DFT results

## InY$_2$N$_3$ (space group No. 139), cell parameters taken from Sc$_2$InN$_3$
RPBE results
calculated smallest valence-to-conduction band gap at the same k-point: 0.521 eV

## AlGa$_2$InO$_6$ (space group No. 8), under 12 GPa
DFT-LDA results
calculated smallest valence-to-conduction band gap at the same k-point: 2.369 eV

## ZrS$_2$ (zirconium disulphide) (space group No. 137)
HSE06@PBE results
calculated smallest valence-to-conduction band gap at the same k-point: 1.979 eV

## HfZrO$_4$ (space group No. 119)
GGA-PBEsol results
calculated smallest valence-to-conduction band gap at the same k-point: 4.252 eV

## WZ gallium monoarsenide, +3.6% strain along [0001], no Poisson relaxation
B3LYP results
calculated smallest valence-to-conduction band gap at the same k-point: 1.199 eV
experiment: unstrained GaAs (cubic, F-43m): band gap = 1.42 eV (direct)

## WMoSe3Te, sheet, +1.5% uniaxial strain in its plane, at right angles to a shortest lattice vector, other dimensions held
HSE06@PBE results
calculated smallest valence-to-conduction band gap at the same k-point: 1.752 eV

## GaInP$_2$ (space group No. 156), -4.5% (0001) biaxial strain
r2SCAN meta-GGA results
calculated smallest valence-to-conduction band gap at the same k-point: 1.066 eV
experiment: unstrained GaInP2 (alloy, F-43m): band gap = 1.9 eV (295 K)

## MoWTe$_4$ (space group No. 8), under 1 GPa
GLLB-SC results
calculated smallest valence-to-conduction band gap at the same k-point: 1.283 eV

## W$_2$S$_3$Te (space group No. 156), -2.4% axial strain in the [1$\bar{1}$00] direction
GLLB-SC results
calculated smallest valence-to-conduction band gap at the same k-point: 1.515 eV

## Mg2CdZn3O6 (space group Pmmm), +1.6% biaxial strain in the (001) plane
PBE0@PBE results
calculated smallest valence-to-conduction band gap at the same k-point: 3.643 eV

## Mg$_2$SrN$_2$ (space group No. 164), under biaxial strain of -3.6% in the (0001) plane, other dimensions fixed
PBE0 results
calculated smallest valence-to-conduction band gap at the same k-point: 3.799 eV

## Ruddlesden-Popper Sr2ZrO4 (space group I4/mmm), +1% uniaxial strain along [110], other dimensions held
HSE06@PBE results
calculated smallest valence-to-conduction band gap at the same k-point: 5.287 eV